DFT results

Task: estimate the PBE+D3(BJ) result for GeSSe (P3m1) (+2% uniaxial strain along [11-20]).
Answer: density of states within about 0.2 eV of the Fermi level 0.210 states/eV per atom, energy relative to the unstrained cell 2.224 meV/atom and uniaxial stress, positive in tension 1.753 GPa

Q: What does GGA-PBE give for ScAuGa (P63mc) (+1.6% biaxial strain in the (0001) plane, other dimensions held)?
A: The density of states within about 0.2 eV of the Fermi level is 0.721 states/eV per atom, the energy relative to the unstrained cell is 7.782 meV/atom and the mean in-plane stress, positive in tension is 4.138 GPa.

Q: What does GGA-PBE give for Co₄Al₃Fe (P4/mmm) (+3% biaxial strain in the (100) plane) (remark: doubtful)?
A: The density of states within about 0.2 eV of the Fermi level is 0.351 states/eV per atom and the spin polarisation near the Fermi level is 36.70 %.

Q: What does r²SCAN give for hexagonal tungsten monocarbide (P-6m2) (on the lattice of WN)?
A: The density of states within about 0.2 eV of the Fermi level is 0.118 states/eV per atom.

Task: estimate the rev-vdW-DF2 result for TaMoW₂ (F-43m).
Answer: density of states within about 0.2 eV of the Fermi level 0.430 states/eV per atom, mean Fermi velocity 7.530 10⁵ m/s, shear modulus (Hill average) 124.1 GPa, Young's modulus (Hill average) 323.5 GPa, elastic constant C11 473.8 GPa and elastic constant C12 175.0 GPa

As measured, Mo (Im-3m) has a shear modulus of 122 GPa (bcc), a Young's modulus of 329 GPa (bcc), a C11 of 460 GPa (single crystal, 293 K, ultrasonic) and a C12 of 176 GPa (bcc).
Q: What does PW91 give for Mo (molybdenum)?
A: The density of states within about 0.2 eV of the Fermi level is 0.646 states/eV per atom, the mean Fermi velocity is 7.716 10⁵ m/s, the shear modulus (Hill average) is 113.9 GPa, the Young's modulus (Hill average) is 298.0 GPa, the elastic constant C11 is 455.9 GPa and the elastic constant C12 is 161.4 GPa.

Q: What does r²SCAN give for an atomically thin sheet of HfReS₂Se₂?
A: The density of states within about 0.2 eV of the Fermi level is 0.232 states/eV per atom.

Q: What does GGA-PBE give for bcc calcium metal?
A: The density of states within about 0.2 eV of the Fermi level is 1.551 states/eV per atom and the resistivity times mean free path, ρλ (mean over directions) is 14.61 10⁻¹⁶ Ω m².

Q: What does GGA-PBE give for eta-Cu₂In (on the lattice of Ni2In)?
A: The density of states within about 0.2 eV of the Fermi level is 0.177 states/eV per atom.

Task: estimate the GGA-PBE result for Y4Sb2O (I4/mmm) (on the lattice of Lu4Sb2O).
Answer: density of states within about 0.2 eV of the Fermi level 0.452 states/eV per atom

Q: What does GGA-PBE give for Co₂HfGa₂ (I4/mmm)?
A: The density of states within about 0.2 eV of the Fermi level is 0.520 states/eV per atom.

As measured, AuMn (phase not stated) has an ordered moment of 4.6 μB (for Mn, neutron diffraction).
Task: estimate the GGA-PBEsol result for β-AuMn (remark: not the ground state).
Answer: density of states within about 0.2 eV of the Fermi level 0.607 states/eV per atom, mean Fermi velocity 6.210 10⁵ m/s, spin polarisation near the Fermi level -48.29 % and largest spin moment on one atom 3.728 μB

Task: estimate the TPSS result for ScAuGe (P6₃mc) (at 5 GPa) (remark: doubtful).
Answer: density of states within about 0.2 eV of the Fermi level 0.209 states/eV per atom

Task: estimate the MS2 result for Mg2LiGe (F-43m) (remark: doubtful).
Answer: density of states within about 0.2 eV of the Fermi level 0.391 states/eV per atom and mean Fermi velocity 7.898 10⁵ m/s

Q: What does LDA give for V₃Sb₂Se₃ (P-62m)?
A: The density of states within about 0.2 eV of the Fermi level is 0.798 states/eV per atom, the spin polarisation near the Fermi level is 53.14 % and the largest spin moment on one atom is 1.453 μB.

Task: estimate the GGA-PBE result for AgCuAl₂ (Cm).
Answer: density of states within about 0.2 eV of the Fermi level 0.335 states/eV per atom, mean Fermi velocity 9.408 10⁵ m/s, Drude plasma energy (mean over directions) 8.228 eV and resistivity times mean free path, ρλ (mean over directions) 8.261 10⁻¹⁶ Ω m²

Task: estimate the optB88-vdW result for LaRhGe₃ (I4mm) (+3% biaxial strain in the (110) plane, other dimensions held).
Answer: density of states within about 0.2 eV of the Fermi level 0.327 states/eV per atom, energy relative to the unstrained cell 21.59 meV/atom and mean in-plane stress, positive in tension 5.084 GPa

Experiment gives LaFeO3 (orthorhombic perovskite, Pnma) at ambient pressure an ordered moment of 4.6 μB (for Fe).
Task: estimate the SCAN result for cubic lanthanum iron oxide (Pm-3m) (at 2 GPa).
Answer: density of states within about 0.2 eV of the Fermi level 0.305 states/eV per atom, spin polarisation near the Fermi level -36.86 % and largest spin moment on one atom 3.604 μB

Task: estimate the r²SCAN result for In₂NSb (P4/mmm).
Answer: density of states within about 0.2 eV of the Fermi level 0.536 states/eV per atom and mean Fermi velocity 5.360 10⁵ m/s

Q: What does LDA give for ordered Ge₀.₁₂₅Sn₀.₈₇₅ (P-43m)?
A: The density of states within about 0.2 eV of the Fermi level is 0.087 states/eV per atom.

Task: estimate the r²SCAN+SOC result for TaW (P2/m).
Answer: density of states within about 0.2 eV of the Fermi level 0.751 states/eV per atom

Q: What does revTPSS give for NbWVSi6 (Fmm2)?
A: The density of states within about 0.2 eV of the Fermi level is 0.318 states/eV per atom.

Task: estimate the LDA result for Sn₃As₂ (Pn-3m) (remark: doubtful: the k-mesh, or the interpolation on it, may be too coarse).
Answer: density of states within about 0.2 eV of the Fermi level 0.263 states/eV per atom

Q: What does r²SCAN give for Ni₂InBi (Pmn2₁) (+3.6% uniaxial strain along [010])?
A: The density of states within about 0.2 eV of the Fermi level is 0.574 states/eV per atom.

Q: What does r²SCAN give for La₃Tl (Pm-3m) (-2.4% biaxial strain in the (001) plane)?
A: The density of states within about 0.2 eV of the Fermi level is 1.261 states/eV per atom, the mean Fermi velocity is 2.865 10⁵ m/s, the energy relative to the unstrained cell is 5.795 meV/atom and the mean in-plane stress, positive in tension is -1.456 GPa.

Q: What does SCAN give for Ba₂SnPbO₆ (P4/mmm) (remark: doubtful)?
A: The density of states within about 0.2 eV of the Fermi level is 0.024 states/eV per atom.

Q: What does PBE+D3(BJ) give for Ti2S3Se (P3m1)?
A: The density of states within about 0.2 eV of the Fermi level is 0.221 states/eV per atom, the shear modulus (Hill average) is 33.95 GPa, the Young's modulus (Hill average) is 81.43 GPa, the elastic constant C11 is 137.8 GPa, the elastic constant C12 is 27.78 GPa and the elastic constant C13 is 14.13 GPa.

Q: What does PBEsol+D3(BJ) give for Au₅Ga (R32)?
A: The density of states within about 0.2 eV of the Fermi level is 0.299 states/eV per atom.

Task: estimate the GGA-PBEsol result for NiCu₃ (R-3m) (+1% biaxial strain in the (0001) plane).
Answer: density of states within about 0.2 eV of the Fermi level 0.518 states/eV per atom, mean Fermi velocity 5.413 10⁵ m/s, energy relative to the unstrained cell 2.201 meV/atom and mean in-plane stress, positive in tension 3.308 GPa

Q: What does GGA-PBE give for ordered PdGe₀.₅Si₀.₅ (P4/mmm) (on the lattice of Ni2GeSi)?
A: The density of states within about 0.2 eV of the Fermi level is 0.384 states/eV per atom and the mean Fermi velocity is 7.222 10⁵ m/s.

Task: estimate the LDA result for V2RuCoSi2 (R-3m) (-1% biaxial strain in the (0001) plane).
Answer: density of states within about 0.2 eV of the Fermi level 0.932 states/eV per atom

Q: What does GGA-PBE give for PtSTe (P-6m2) (on the lattice of TaSTe)?
A: The density of states within about 0.2 eV of the Fermi level is 0.626 states/eV per atom.